Calculated properties

Task: estimate the LAK result for beta-GeS2 [P21/c].
Answer: cell volume per atom 27 Å³/atom
Measurements on it find a volume of 25.78 Å³/atom (diffraction).

Q: What does optB88-vdW give for layered LiCoO2 [R-3m]?
A: The cell volume per atom is 8 Å³/atom.
Measurements on it find a volume of 8.04 Å³/atom (298 K, diffraction).

Task: estimate the PET-OMat (a learned potential that was trained on PBE), at its own relaxed structure and not DFT's result for β-BeI2.
Answer: cell volume per atom 38 Å³/atom
In experiments on BeI2 (I41/acd), the volume is 33.01 Å³/atom (diffraction).

Task: estimate the HSEsol result for AuSe [C2/m].
Answer: cell volume per atom 24 Å³/atom
Measurements on AuSe (C2/m) find a volume of 23.02 Å³/atom (diffraction).